Computed values

Task: estimate the HSEsol result for Mo2LaC2 [I4/mmm].
Answer: mean atomic volume 14.7 Å³ per atom

Q: What does EAM (force field) give for Al3CuAgNiZr3 [P-6]?
A: The mean atomic volume is 17.5 Å³ per atom.

Q: What does vdW-DF3-opt2 give for Ga5PAs3Sb [R3m]?
A: The mean atomic volume is 23.8 Å³ per atom.

Q: What does r2SCAN give for Sn5SSe2Te2 [I4mm]?
A: The mean atomic volume is 29.5 Å³ per atom.

Measurements on unstrained BN (F-43m) find a volume of 5.91 Å³/atom (diffraction).
Q: What does r2SCAN+rVV10 give for boron nitride [P-6m2] (+1.5% axial strain in the [0001] direction)?
A: The mean atomic volume is 8.9 Å³ per atom.

Q: What does r2SCAN give for Zn2CdMgTeS3 [Cm]?
A: The mean atomic volume is 23.9 Å³ per atom.

Task: estimate the r2SCAN result for SnGe5 [P3m1].
Answer: mean atomic volume 24.9 Å³ per atom

Task: estimate the PET-OMAD-S (machine-learned potential) result for Sn2CdMgP4 [I-4].
Answer: mean atomic volume 24.9 Å³ per atom

Task: estimate the PBEsol result for Sn3Ge5 [Cm] (+1% biaxial strain in the (001) plane).
Answer: mean atomic volume 27.4 Å³ per atom

Task: estimate the vdW-DF3-opt2 result for ZnAgCuPt [P4mm].
Answer: mean atomic volume 14.3 Å³ per atom

Q: What does rev-vdW-DF2 give for Al2Ga2As3Sb [C2] (biaxial ε_∥ = -3%, (001) plane)?
A: The mean atomic volume is 24.2 Å³ per atom.

Q: What does HSE06 give for Nb2CSi [Pmm2]?
A: The mean atomic volume is 14.3 Å³ per atom.

Q: What does PBEsol give for Mg2ScSb [P4/mmm]?
A: The mean atomic volume is 21.3 Å³ per atom.

Q: What does PET-MAD-S 1.6 (machine-learned potential) give for Zr2ZnAgIn2 [P-6m2]?
A: The mean atomic volume is 20.0 Å³ per atom.

Task: estimate the HISS result for Ta3Nb3As3Sb2P [C2] (at 6 GPa).
Answer: mean atomic volume 17.4 Å³ per atom

When unstrained HgTe (F-43m) is measured, the volume is 33.70 Å³/atom (diffraction).
Task: estimate the r2SCAN+rVV10 result for HgTe [P42/mnm] (+1% biaxial strain in the (001) plane).
Answer: mean atomic volume 37.4 Å³ per atom

Task: estimate the MACE-MPA-0 (machine-learned potential) result for Nb2TaC2 [R-3m].
Answer: mean atomic volume 12.8 Å³ per atom

Q: What does SCAN give for SnAuHf [F-43m]?
A: The mean atomic volume is 21.8 Å³ per atom.

Task: estimate the HSE06 result for Ta6As5P [P-62m].
Answer: mean atomic volume 16.9 Å³ per atom

Q: What does r2SCAN give for Sr4PBiO [I4mm]?
A: The mean atomic volume is 29.4 Å³ per atom.

Q: What does optB88-vdW give for SnGe3S8 [C2/m]?
A: The mean atomic volume is 21.1 Å³ per atom.

Q: What does r2SCAN give for Cd6S5Se [C2/m]?
A: The mean atomic volume is 20.7 Å³ per atom.

Q: What does PBEsol give for In2CuAuTe4 [I-42m]?
A: The mean atomic volume is 31.0 Å³ per atom.

Task: estimate the HSE06 result for SnSi4C [Imm2].
Answer: mean atomic volume 18.4 Å³ per atom

Task: estimate the PET-OMat-S (machine-learned potential) result for Mg2Ba2SeS3 [Pmm2].
Answer: mean atomic volume 26.7 Å³ per atom

As measured, unstrained VPt (P4/mmm) has a volume of 14.08 Å³/atom (diffraction).
Task: estimate the r2SCAN+SOC result for B19 VPt [Pmma] (+1.6% uniaxial strain along [010]).
Answer: mean atomic volume 14.1 Å³ per atom

Task: estimate the r2SCAN+D3(BJ)-ATM result for PtNaPS4 [I4/mcm].
Answer: mean atomic volume 22.9 Å³ per atom

Q: What does rev-vdW-DF2 give for As2SSe2 [R-3m] (-1.5% biaxial strain in the (0001) plane)?
A: The mean atomic volume is 22.0 Å³ per atom.

In the lab, NbAs (I41md) shows a volume of 17.39 Å³/atom (diffraction).
Task: estimate the LDA result for NbAs [P-6m2].
Answer: mean atomic volume 17.0 Å³ per atom

Task: estimate the r2SCAN result for LaMgNO [P4/mmm].
Answer: mean atomic volume 15.3 Å³ per atom

Task: estimate the TPSS result for Re4ZrHf [F-43m].
Answer: mean atomic volume 17.2 Å³ per atom

Task: estimate the HSE12s result for MoNbSi4C6 [Pmm2].
Answer: mean atomic volume 11.2 Å³ per atom